Q: What does r2SCAN give for Ti10CoSb5 in I422?
A: The volume per atom is 17.8 Å³/atom.

Q: What does r2SCAN give for LaMg6Zn2 in P4/mmm, #123?
A: The volume per atom is 22.6 Å³/atom.

Task: estimate the r2SCAN+rVV10 result for Rb2AgCaCl6 in P4/mmm, #123.
Answer: volume per atom 28.2 Å³/atom

Task: estimate the r2SCAN result for CaBi2TeO8 in Cmmm, #65.
Answer: volume per atom 14.2 Å³/atom

Task: estimate the r2SCAN result for Fr3IrH6 in Fm-3m, #225.
Answer: volume per atom 20.0 Å³/atom

Q: What does r2SCAN give for MgTaRh2 in P4/mmm, #123?
A: The volume per atom is 15.6 Å³/atom.

Q: What does r2SCAN give for PdSeO3 (palladium selenite) in Pnma, #62?
A: The volume per atom is 13.9 Å³/atom.
Experiment gives PdSeO3 (P21/m) a volume of 15.14 Å³/atom (193 K, diffraction).

Q: What does r2SCAN give for Ba2Rh3Sn in R-3m, #166?
A: The volume per atom is 22.1 Å³/atom.